wurtzite GaP (#186), Ga-site Co, 1 in every 18 substituted | HSE06 (remark: doubtful) | calculated largest eigenvalue gap in the neighborhood of the Fermi level: 1.354 eV; vs experiment: GaP (P63mc): band gap = 2.19 eV (nanostructure, film, 10 K, photoluminescence excitation)
Li2ZnSi(0001) surface (#194), 4.1 Å thick film | HSE06 | E_vac − E_CBM: 1.70 eV